Simulation summary

## chromium gallium carbide (Cr2GaC) (P63/mmc, no. 194)
DFT (r2SCAN) results
E_form: -0.1 eV/atom

## zinc-blende CdSe (F-43m)
vdW-DF-cx results
volume: 28 Å^3/atom
measured: CdSe (P63mc): volume 28.05 Å³/atom (diffraction)

## scheelite calcium tungsten oxide
SCAN results
lattice parameter a: 5.229 angstrom
c-axis lattice parameter: 11.301 angstrom
measured: a = 5.251, c = 11.403 Å (tetragonal)

## gamma-CsPbI3 (Pnma)
vdW-DF-cx results
theoretical band-gap energy: 1.8 eV